Calculated properties

[r²SCAN+SOC] LaSc2Ga2 [I4/mmm], (100) surface, 6.6 Å film: surface energy = 1.3 J/m2
[EAM (force field)] AgAuZr₂ [P4/mmm]: bulk modulus = 124 GPa
[PBEsol] scandium oxyfluoride [Fddd], Ti substituting for Sc, 1/8 substitution: calculated widest gap near the Fermi level = 4.108 eV, calculated gap between filled and empty levels = 0.116 eV
[SevenNet-l3i5 (machine-learned potential)] Nb3W5Mo8 [Cmmm]: shear modulus (Hill average) = 57.10 GPa, Young's modulus (Hill average) = 159.2 GPa, Poisson's ratio (Hill average) = 0.394
[HSE06] AuBa₂Sb [P4/mmm], La substituting for Ba, 1/16 substitution: density of states within about 0.4 eV of the Fermi level = 0.268 states/eV per atom
[SOGGA] RuNbO4 [I41md]: density of states within about 0.4 eV of the Fermi level = 0.393 states/eV per atom, spin polarisation near the Fermi level = -5.20 %, largest spin moment on one atom = 0.490 μB
[HSEsol] ZnCu₂Au [I-4m2], (100) surface plane, t_film = 3.8 Å: density of states within about 0.2 eV of the Fermi level = 0.249 states/eV per atom
[vdW-DF3-opt1] ordered Mg₀.₅Zn₀.₅Pd [P4/mmm], (110) surface plane, t_film = 8.3 Å: work function = 4.4 eV
[r2SCAN] Mo12S15Br [R3]: calculated widest gap near the Fermi level = 0.618 eV, calculated gap between filled and empty levels = 0.000 eV
[MACE-MPA-0 (machine-learned potential)] In₄Cu [P4/nbm]: formation energy = 0.0 eV/atom
[r2SCAN] magnesium tetraboride [Pnma]: lattice constant a = 5.483 Å, lattice constant b = 4.380 Å, lattice constant c = 7.399 Å, density = 2.525 g/cm³, mean distance to the nearest neighbour = 1.835 Å, shortest distance between two atoms = 1.681 Å [observed: a = 5.464, b = 4.428, c = 7.472 Å (diffraction, on the paper's own axes), density 2.495 g/cm³ (pycnometry)]
[r²SCAN+D3(BJ)] Hf5S6Te4 [P3m1]: lattice constant a = 3.749 Å, lattice constant c = 31.37 Å
[r2SCAN] Nb₂FeBa₃O₉ [P-3m1], Ti substituting for Nb, 1/6 substitution: substitution energy = -1.1 eV
[rVV10] Pt₃VS₃Se₅ [Cm], atomically thin sheet, number of layers: 1: formation energy = -0.3 eV/atom
[BEEF-vdW] FeMn₂B₂ [P4/mbm], (101) surface plane, t_film = 7.7 Å (remark: doubtful: it includes the strain energy of another functional's geometry): surface energy = 3.1 J/m2
[r2SCAN] TiRuSi [Pnma], (010) surface, 3.9 Å film: mean distance to the nearest neighbour = 2.444 Å, distance between the film's outermost nuclei = 2.119 Å, shortest distance between two atoms = 2.442 Å
[rVV10] GeS2 [P42/nmc], Br substituting for S, 1 in 16: calculated widest gap near the Fermi level = 0.397 eV, calculated gap between filled and empty levels = 0.000 eV [observed: undoped GeS2 (amorphous): optical gap 3.07 eV]
[r2SCAN] Mg5Ag6Pb [C2/m] (remark: doubtful: the k-mesh, or the interpolation on it, may be too coarse): lattice constant a = 8.388 Å, lattice constant b = 13.93 Å, lattice constant c = 4.642 Å
[r2SCAN] Ru4RhPt3 [P4mm], (110) surface, 5.7 Å film: calculated band gap = 0.0 eV
[PBEsol] CoI₂O₆ [P2₁], (001) surface plane, t_film = 9.3 Å: magnetic moment = 0.3 μB/atom
[rVV10] RhGaSe3 [P21/m]: volume = 24 Å³/atom
[HSE06] In6Al2P5As3 [P1], neutral P vacancy (site 3 of 5), 32-atom cell: calculated widest gap near the Fermi level = 0.658 eV, calculated gap between filled and empty levels = 0.000 eV
[PET-OMat-S (machine-learned potential)] 6H-silicon carbide, Cu substituting for Si (site 1 of 3), 1/24 substitution: substitution energy = 4.7 eV
[r2SCAN] Al₆Cu₇ [R-3m], Pd substituting for Cu (12-fold site), 1/28 substitution: lattice constant a = 4.903 Å, lattice constant c = 25.21 Å, mean distance from the doped site to its 12 nearest neighbours = 2.645 Å, change in volume per atom = 0.742 %
[HSE06+D3] PtSn₂HfSe₈ [Cm], atomically thin sheet, number of layers: 1: cleavage energy = 0.2 J/m2
[PBEsol] CoB2SnO6 [R-3]: largest spin moment on one atom = 2.578 μB
[AM05] VH4O2Cl2 [C2/m] (remark: not the ground state): largest spin moment on one atom = 2.707 μB
[PBEsol] CaSn2Sb2 [P21/m] (remark: doubtful: the k-mesh, or the interpolation on it, may be too coarse): lattice constant a = 4.585 Å, lattice constant b = 4.490 Å, lattice constant c = 13.27 Å
[r²SCAN+SOC] ordered W₀.₂₅Mo₀.₇₅ [Pm-3n], neutral W on the Mo site, 32 atoms per supercell: density of states within about 0.4 eV of the Fermi level = 0.535 states/eV per atom
[HSE06] AgLuFr₂Br₆ [I4/mmm], I substituting for Br, 1/18 substitution (remark: doubtful: it includes the strain energy of another functional's geometry): substitution energy = 0.6 eV
[PBEsol] Mo₂AlTaNb₄ [P4/mmm] (remark: doubtful): energy of mixing from Nb2AlMo and Nb2TaMo in the Fm-3m structure = -26.62 meV/atom
[HSE06] ordered CdS₀.₂Te₀.₈ [I-4m2]: volume = 33 Å³/atom